First-principles data

* B2 RhAl: GGA-PBEsol bulk modulus B0 213 GPa
* Ga4Se3S (space group P-6m2): PET-MAD-S 1.6+D3(BJ) (machine-learned potential) bulk modulus B0 36 GPa
* cubic perovskite YAlO3 (space group Pm-3m): GGA-PBEsol bulk modulus B0 216 GPa [lab value: YAlO3 (GdFeO3-type perovskite, Pnma): bulk modulus 192 GPa (isothermal, from high-pressure compression)]
* NiMg (space group Pm-3m): PET-MAD-S 1.6 (machine-learned potential) bulk modulus B0 86 GPa
* monoclinic CrNb₃C₂ (space group Cm): PET-OMat-S (machine-learned potential) bulk modulus B0 208 GPa
* orthorhombic Al₃P₂As (space group Imm2): MACE-MPA-0 (machine-learned potential) bulk modulus B0 94 GPa
* TaSe2 (space group Pa-3): PBE+D3(BJ) bulk modulus B0 114 GPa [lab value: TaSe2 (phase not stated): bulk modulus 44 GPa]
* tetragonal PdO (space group P4₂/mmc): GGA-PBEsol bulk modulus B0 184 GPa
* monoclinic Ni₃PdGe₄ (space group Pm): SevenNet-0 (machine-learned potential) bulk modulus B0 133 GPa
* cubic ordered Mg₀.₅Cd₀.₅Ag (space group Fm-3m): r²SCAN bulk modulus B0 81 GPa
* W3PtS2Se6 (space group P3m1): PBE+D3(BJ) bulk modulus B0 53 GPa
* rhombohedral Ga₂AlYN₄ (space group R3m): PET-MAD-S 1.6 (machine-learned potential) bulk modulus B0 223 GPa
* tetragonal MnCoFe₂ (space group P4/mmm): MACE-MPA-0 (machine-learned potential) bulk modulus B0 113 GPa
* In3O4 (space group Fd-3m): GGA-PBE bulk modulus B0 121 GPa
* cubic AlOsBa₂O₆ (space group Fm-3m): r²SCAN (remark: not the ground state) bulk modulus B0 180 GPa
* Nb2CO (space group R-3m): SevenNet-l3i5 (machine-learned potential) bulk modulus B0 153 GPa
* hexagonal Sn (space group P6₃/mmc): r²SCAN bulk modulus B0 44 GPa [lab value: Sn (I41/amd): bulk modulus 52 GPa]
* AlN, in the GaN lattice: GGA-PBEsol bulk modulus B0 144 GPa [lab value: unstrained AlN (wurtzite, P63mc): bulk modulus 202 GPa]
* monoclinic SnSiGe₂O₈ (space group C2/c): rigid-ion Morse (force field) bulk modulus B0 271 GPa
* InGaAlP3 (space group P63mc): GGA-PBEsol bulk modulus B0 78 GPa
* TaAs (space group P63/mmc): GGA-PBEsol bulk modulus B0 188 GPa
* TaNb3 (space group Fm-3m): GGA-PBEsol bulk modulus B0 189 GPa
* hexagonal Hg₉Ni₂K (space group P6/mmm): GGA-PBEsol (remark: doubtful: it relaxed to a cell whose proportions differ from the given one's by over 8%) bulk modulus B0 80 GPa
* TaP (space group P-6m2): PET-OMat-S (machine-learned potential) bulk modulus B0 197 GPa [lab value: TaP (I41md): bulk modulus 225 GPa (synchrotron XRD in a diamond anvil cell)]